Simulation summary

Y12Co6Ag (space group Im-3, No. 204) by r²SCAN -> volume magnetization μ_0M 0.019 T, spin polarisation at the Fermi level 38 %
Ce2NiPuS5 (space group Cmc2_1, No. 36) by r²SCAN -> volume magnetization μ_0M 0.36 T, spin polarisation at the Fermi level 100 %
ordered ZrBr1.5Cl1.5 (space group P-62m, No. 189) by HSE -> calculated band gap 1.03 eV
CaYAuTe2Se (space group Cmcm, No. 63) by r2SCAN+rVV10 -> EFG V_zz (Ca) -1.00 ×10²¹ V/m², η_Q(Ca) 0.07, magnitude of e²qQ/h at the Ca site 0.990 MHz, highest Ca NQR frequency 0.212 MHz, EFG V_zz (Y) -2.04 ×10²¹ V/m², η_Q(Y) 0.56
BaZn9Al2 (space group I4_1/amd, No. 141) by r²SCAN -> ⟨V_Bader⟩(Ba) 24.4 Å^3, ⟨V_Bader⟩(Zn) 17.1 Å^3, ⟨V_Bader⟩(Al) 12.9 Å^3
SrY4In5 (space group P4/mmm, No. 123) by r²SCAN -> imaginary dielectric function ε_2 (interband only) at 0.5 eV 42, imaginary dielectric function ε_2 (interband only) at 0.75 eV 28, imaginary dielectric function ε_2 (interband only) at 1 eV 34, imaginary dielectric function ε_2 (interband only) at 1.25 eV 36, imaginary dielectric function ε_2 (interband only) at 1.5 eV 28, imaginary dielectric function ε_2 (interband only) at 2 eV 23
Ba2Mn2S5 (space group P4/mmm, No. 123) by r²SCAN -> bulk modulus K 54 GPa
ThNi2H2 (space group P6/mmm, No. 191) by r²SCAN -> ΔH_f -0.39 eV per atom
Ba3AsN (space group C2/m, No. 12) by r2SCAN+rVV10 -> electron effective mass along b 0.24 m_e, effective mass of electrons at an angle of 3° to the normal of the (100) plane 0.69 m_e, effective mass of electrons at an angle of 3° to the crystallographic c axis 1.2 m_e
Sc4Ni2CuAg (space group R-3m) by r²SCAN -> modulus of rigidity 36.9 GPa, tensile modulus 98.9 GPa, Poisson's coefficient ν 0.34, ρ_calc 5.73 g/cm³, B 104 GPa, universal anisotropy factor A_U 0.03
Sr2Co2O5 (space group Pm, No. 6) by r2SCAN+U -> V/N 13.2 Å^3/atom [measured: Sr2Co2O5 (Ima2): volume = 13.36 Å³/atom (diffraction)]
AgIn4Ga5 (space group C2, No. 5) by r²SCAN -> shortest Ga–Ga distance 2.66 Å, shortest Ag–Ga distance 2.77 Å, shortest In–Ga distance 2.88 Å
Rb2Ti(IO3)6 (space group R-3, No. 148) by HSE -> calculated band gap 4.00 eV
RbGaPaCl6 (space group P-31c, No. 163) by r2SCAN+rVV10 -> distance to the convex hull 93 meV atom⁻¹, atomisation energy per atom 4.01 eV per atom, ρ_calc 3.40 g/cm³, heat of formation with spin-orbit effects included -1.945 eV per atom
MoRh2Pt4 (space group C2/m, No. 12) by r²SCAN -> V/N 14.8 Å^3/atom
CaPtGa (space group P-62m, No. 189) by r²SCAN -> elastic stiffness C11 113 GPa, elastic stiffness C12 63.4 GPa, elastic stiffness C13 85.9 GPa, elastic stiffness C33 111 GPa, elastic stiffness C44 45.0 GPa
SrCuCrS3 (space group Cmcm, No. 63) by r²SCAN -> distance to the convex hull 48 meV atom⁻¹, atomisation energy per atom 4.30 eV per atom, ρ_calc 4.44 g/cm³
ZrNi2ZnAl4 (space group I4/mmm, No. 139) by r²SCAN -> intraband plasma frequency 4.42 eV, Fermi-surface rms average of v_F 5.19 ×10⁵ m/s, ρλ 13.5 ×10⁻¹⁶ Ω m², minimum unscreened plasma frequency 3.45 eV, Drude plasma energy (maximum over directions) 4.83 eV, resistivity × MFP along the best axis 11.1 ×10⁻¹⁶ Ω m²
Ba2Cu4SnSb3 (space group P-4m2) by r²SCAN -> intraband plasma frequency 2.85 eV, Fermi-surface rms average of v_F 4.73 ×10⁵ m/s, ρλ 30.5 ×10⁻¹⁶ Ω m², minimum unscreened plasma frequency 2.09 eV, Drude plasma energy (maximum over directions) 3.17 eV, resistivity × MFP along the best axis 25.0 ×10⁻¹⁶ Ω m²
Zr4VGa3 (space group I4/mcm, No. 140) by r²SCAN (remark: metallic, and in good metals electrons carry most of the heat) -> B/G ratio 1.87, longitudinal sound velocity 5.31 km s⁻¹, transverse speed of sound 2.97 km s⁻¹, Debye velocity 3.30 km s⁻¹, characteristic Debye temperature Θ 369 K, κ_L,min 0.88 W/(m·K)
Cr3MnAl2 (space group P4mm, No. 99) by r²SCAN -> imaginary dielectric function ε_2 (interband only) at 0.5 eV 39, imaginary dielectric function ε_2 (interband only) at 0.75 eV 22, imaginary dielectric function ε_2 (interband only) at 1 eV 20, imaginary dielectric function ε_2 (interband only) at 1.25 eV 25, imaginary dielectric function ε_2 (interband only) at 1.5 eV 26, imaginary dielectric function ε_2 (interband only) at 2 eV 22
Y4SbTe2Se (space group P2/m, No. 10) by r2SCAN+rVV10 -> lightness (L*) 55, a* 2, b* -4, chroma in the CIE L*a*b* colour space 4
VNi3Ir (space group Cm, No. 8) by r²SCAN -> ρλ figure of merit along the worst transport axis 13.6 ×10⁻¹⁶ Ω m², spin polarization of the current 17 %
Zr4AuGaN2 (space group P-6m2, No. 187) by r²SCAN -> EFG V_zz (Ga) -16.5 ×10²¹ V/m², η_Q(Ga) 0.00, magnitude of e²qQ/h at the Ga site 68.1 MHz, highest Ga NQR frequency 34.0 MHz, EFG V_zz (N) -0.44 ×10²¹ V/m², η_Q(N) 0.00